Ca-Ag-Ga compound Ca3Ag2Ga9 in Pmmn | r²SCAN | calculated bandgap energy: 0.00 eV
Cr47GeC48 in P-62m, without spin polarization | r²SCAN | calculated bandgap energy: 0.00 eV
Rb3ReN3 in P21/c | an optimally tuned hybrid with spin-orbit coupling | calculated bandgap energy: 3.10 eV
calcium tin tantalum oxide (Ca7SnTa12O38) in P1, without spin polarization | r2SCANh | calculated bandgap energy: 3.07 eV
calcium yttrium sulfide (CaY2S4) in Pnma | HSE | calculated bandgap energy: 2.72 eV
SnZnCu2Se2S2 in Fmm2 | HSE | calculated bandgap energy: 0.83 eV
Ni8PbTl7Na8F48 in P3 | r²SCAN | calculated bandgap energy: 0.35 eV
cubic double perovskite AlSr2SbO6 | HSE | calculated bandgap energy: 4.19 eV
ordered Ga0.75Al0.25Sb in P-43m | DD-r2SCANH with spin-orbit coupling | calculated bandgap energy: 0.80 eV
scandium titanium nitride (Sc3TiN4) in Cmmm | r²SCAN | calculated bandgap energy: 0.00 eV
Sr2Ca(BO3)2 in C2/c | HSE | calculated bandgap energy: 6.32 eV
Cd4GeS6 in Cc | HSEsol | calculated bandgap energy: 2.37 eV [experiment: band gap = 2.52 eV]
ScTaGe in I4/mmm | r2SCAN+rVV10 | calculated bandgap energy: 0.00 eV
potassium actinium selenide (KAc5Se8) in I-4 | HSE | calculated bandgap energy: 2.81 eV
cesium copper hafnium selenide (CsCuHfSe3) in Cmcm | HSE | calculated bandgap energy: 1.15 eV [experiment: band gap = 1.2 eV (powder, diffuse reflectance)]
AgSn2Se3 in Immm | r2SCAN+rVV10 | calculated bandgap energy: 0.00 eV
CaPdIn5 in P4/mmm | GGA-PBEsol | calculated bandgap energy: 0.00 eV
strontium niobium oxide (Sr4Nb2O9) in P6_3/m | HSE | calculated bandgap energy: 5.42 eV
calcium bismuth zinc oxide (Ca15Bi32ZnO64) in C2/m | r²SCAN | calculated bandgap energy: 2.23 eV
InTeS in P2_1/c | QSGW | calculated bandgap energy: 0.86 eV
SiAsS in Pnna | HSE | calculated bandgap energy: 2.99 eV
wolframite-type NbScO4 in P2/c | an optimally tuned hybrid with spin-orbit coupling | calculated bandgap energy: 5.56 eV [experiment: band gap = 4.8 eV (monoclinic wolframite-type, powder, UV-vis diffuse reflectance)]
RbGe3As3 in Pnma | HSE | calculated bandgap energy: 1.23 eV
hafnium tin oxide (HfSnO4) in Cmmm | HSE | calculated bandgap energy: 4.12 eV
Rb2CdO2 in Pbcn | HSE | calculated bandgap energy: 2.68 eV
MgHg3S4 in I-42m | HSE | calculated bandgap energy: 1.34 eV
Fe-Co compound Fe6Co in R-3m | r2SCAN+rVV10 | calculated bandgap energy: 0.00 eV
copper magnesium indium fluoride (CuMg7In8F40) in P-1 | HSE | calculated bandgap energy: 4.85 eV
ordered Hg0.5Cd1.5AsBr in Pmma | HSE | calculated bandgap energy: 1.78 eV
ordered AuInTe0.5S1.5 in C2 | HSE | calculated bandgap energy: 1.71 eV
Zn3SeS2 in Cmc2_1 | r2SCAN+rVV10 | calculated bandgap energy: 2.48 eV
MgTeO4 in P2/c | HSE | calculated bandgap energy: 3.79 eV